Computed values

r²SCAN gives rhombohedral indium aluminum gallium oxide (InAl<sub>2</sub>GaO<sub>6</sub>) (space group R3) (remark: without LO-TO splitting) a maximum zone-center phonon frequency (no LO-TO splitting) of 713 cm⁻¹. PBEsol predicts that LaGe2TaO8 (space group I-4m2) has a mean atomic volume of 12.6 Å^3/atom. PBE predicts that Ge3Sn3N8 (space group Pm) (remark: doubtful) has a harmonic mean of the directional hole effective masses of 2.415 m0. MACE-MPA-0+D3(BJ) (machine-learned potential) gives tetragonal hafnium titanium selenide (Hf<sub>3</sub>TiSe<sub>8</sub>) (space group P-4m2) (remark: without LO-TO splitting) a maximum zone-center phonon frequency (no LO-TO splitting) of 231 cm⁻¹. PBEsol gives rhombohedral indium aluminum oxide (InAl<sub>3</sub>O<sub>6</sub>) (space group R-3) (remark: without LO-TO splitting) a maximum zone-center phonon frequency (no LO-TO splitting) of 684 cm⁻¹. revPBE gives ScGa2AlO6 (space group R3) (R3 order with 54% unlike pairs) (remark: doubtful: it includes the strain energy of another functional's geometry) an E<sub>form</sub> of -2.34 eV/atom. r²SCAN predicts that rock-salt CrN (space group Fm-3m) (at the lattice parameters of VN) has a D(E) averaged from about 0.2 eV below to about 0.2 eV above E<sub>F</sub> of 0.433 states/eV per atom, an average Fermi velocity of 2.504 10⁵ m/s, a near-E<sub>F</sub> spin polarization of 75.97 % and a largest on-site spin moment of 2.827 μB. In experiments on unstrained CrN (Fm-3m), the ordered moment is 2.4 μB (for Cr, in the orthorhombic phase below the Néel point, by neutron diffraction). SevenNet-l3i5 (machine-learned potential) predicts that tetragonal strontium manganese oxide (Sr<sub>2</sub>MnO<sub>4</sub>) (space group I4/mmm) (shear strain of +3.38% between the [100] and [001] directions) has an energy difference ΔE with respect to the unstrained lattice of 2.659 meV/atom and a shear stress of 1.882 GPa. LDA gives a 2D sheet of Ge<sub>2</sub>P<sub>2</sub>Te (isotropic in-plane strain of +2.4%) a D(E) averaged from about 0.2 eV below to about 0.2 eV above E<sub>F</sub> of 0.389 states/eV per atom, an energy difference ΔE with respect to the unstrained lattice of 13.26 meV/atom and a mean in-plane stress (σ<sub>xx</sub> + σ<sub>yy</sub>)/2 (negative in compression) of 3.667 N/m. BLYP gives trigonal intermetallic PtAuSn<sub>2</sub> (space group P-3m1) a mean atomic volume of 24.1 Å^3/atom. PBE+D3 predicts that BiLuO3 (space group P3m1) has a bulk modulus of 129 GPa. PBE predicts that tetragonal intermetallic Fe<sub>6</sub>Co<sub>6</sub>PtNi (space group P4mm) (under biaxial strain of +1% in the (100) plane) has a unit-cell edge length c of 20.50 angstrom, a calculated density of 9.413 g cm⁻³, a mean NN distance of 2.461 angstrom, a shortest Ni nearest-neighbour distance of 2.477 angstrom, a largest Ni–ligand distance in the first coordination shell of 2.484 angstrom and a lattice strain Δd/d<sub>0</sub> of the (100) planes of -1.312 %. WC gives rhombohedral bismuth ruthenium iron oxide (Bi<sub>2</sub>RuFeO<sub>6</sub>) (space group R3) a largest on-site spin moment of 3.539 μB. PBEsol gives MgZnSe2 (space group P3m1) (+0.75% uniaxial strain along [0001]) an average transverse strain of -0.217 %. EAM (force field) predicts that η2-AlCu (under biaxial strain of -2.4% in the (100) plane) has a mean atomic volume of 13.2 Å^3/atom. In experiments on unstrained AlCu (C2/m), the volume is 14.03 Å³/atom (diffraction). LDA predicts that tetragonal intermetallic Mn<sub>3</sub>FeNi<sub>12</sub> (space group P4/mmm) (under biaxial strain of +1.5% in the (001) plane) has a total magnetic moment per atom of 1.05 μB/atom. LDA predicts that tetragonal OPb<sub>2</sub>Te (space group P-4m2) has a mean atomic volume of 24.7 Å^3/atom. SevenNet-l3i5 (machine-learned potential) gives tetragonal europium nickel arsenide (EuNi<sub>2</sub>As<sub>2</sub>) (space group I4/mmm) (under biaxial strain of -1.6% in the (001) plane) a mean atomic volume of 16.9 Å^3/atom. optB88-vdW gives orthorhombic tungsten sulfide (WS<sub>3</sub>) (space group Imma) (under biaxial strain of +2% in the (010) plane) a D(E) averaged from about 0.2 eV below to about 0.2 eV above E<sub>F</sub> of 0.587 states/eV per atom. r²SCAN predicts that a sheet of BiSbSe3 (+1% biaxial strain in its plane) has an energy difference ΔE with respect to the unstrained lattice of 1.577 meV/atom and a mean in-plane stress (σ<sub>xx</sub> + σ<sub>yy</sub>)/2 (negative in compression) of 0.889 N/m. PBE predicts that cubic AgCl<sub>6</sub>CsInRb (space group F-43m) (at the lattice parameters of CsRbAgInBr<sub>6</sub>) has a calculated minimum direct energy gap of 1.169 eV. LDA gives GeBiSbTe4 (space group I-4m2) an E<sub>form</sub> of -0.01 eV/atom. rev-vdW-DF2 predicts that a 2D sheet of CAsH<sub>6</sub>F (remark: doubtful) has an ionization potential of 6.67 eV. PBE predicts that monoclinic cobalt bismuth telluride (CoBiTe) (space group P2/m) (+2.4% [100] uniaxial strain) has a D(E) averaged from about 0.2 eV below to about 0.2 eV above E<sub>F</sub> of 0.579 states/eV per atom, an energy difference ΔE with respect to the unstrained lattice of 3.379 meV/atom and an applied uniaxial stress (σ > 0 for tension) of 1.935 GPa. HSEsol gives hexagonal MoSe<sub>2</sub>Te<sub>2</sub>W (space group P-6m2) a calculated minimum direct energy gap of 0.867 eV. optB88-vdW gives monoclinic intermetallic NbW<sub>7</sub> (space group P2/m) a D(E) averaged from about 0.2 eV below to about 0.2 eV above E<sub>F</sub> of 0.434 states/eV per atom. HSE06@PBE predicts that trigonal N<sub>2</sub>SiZn (space group P3m1) has a calculated band gap of 2.07 eV. optB88-vdW predicts that InAs (space group P63/mmc) has a D(E) averaged from about 0.2 eV below to about 0.2 eV above E<sub>F</sub> of 0.454 states/eV per atom, an average Fermi velocity of 7.346 10⁵ m/s and a relative energy vs. the wurtzite polymorph of 198.6 meV/atom. r²SCAN predicts that a 2D sheet of titanium bromide (TiBr<sub>3</sub>) (-1.5% uniaxial strain along the shortest lattice vector) has a calculated band gap of 0.19 eV. PET-MAD-S 1.6 (machine-learned potential) predicts that K6MgTe4 (space group P63mc) has an E<sub>form</sub> of -1.29 eV/atom. HSE06@PBE gives monoclinic CdSSeZn (space group Pm) (+1% [010] uniaxial strain) a calculated minimum direct energy gap of 1.870 eV. Experimentally, Cd0.5Zn0.5S0.5Se0.5 (wurtzite, P63mc) has a band gap of 2.45 eV (film, 300 K, optical transmission). PBE gives tetragonal lanthanum cadmium sulfide (La<sub>2</sub>CdS<sub>4</sub>) (space group I-42d) (at the lattice parameters of La<sub>2</sub>CdSe<sub>4</sub>) a mean NN distance of 2.690 angstrom and a S-site bond length averaged over the 4 nearest neighbours of 2.852 angstrom.